Sb4S5Te (C2/m) by GGA-PBEsol → volume 33.0 Å³/atom
hexagonal gadolinium(III) oxide (P-3m1), -1.2% biaxial strain parallel to (10-10) by GGA-PBEsol → volume 13.7 Å³/atom; vs lab value: unstrained Gd2O3 (Ia-3): volume 15.70 Å³/atom (diffraction)
TiZrGe (P4/nmm) by rev-vdW-DF2 → volume 18.2 Å³/atom
MgZnPb2As4 (I-4) by vdW-DF2 → volume 31.5 Å³/atom
In4Sb3As (P3m1) by DFT-LDA → volume 31.7 Å³/atom
Zn<sub>5</sub>BeTe<sub>6</sub> (P3m1) by HSE → volume 27.9 Å³/atom
RuNb<sub>3</sub> (P4/mmm) by PET-OMAD-S (machine-learned potential) → volume 16.4 Å³/atom
Cd3ZnTe4 (P-4m2) by GGA-PBEsol → volume 32.6 Å³/atom